Simulation summary

- orthorhombic AgCNS: MACE-MPA-0+D3(BJ) (machine-learned potential) volume 20.1 Å³/atom; vs expt.: volume = 20.16 Å³/atom (diffraction)
- Cu4SnBi (F-43m): r²SCAN+SOC volume 16.3 Å³/atom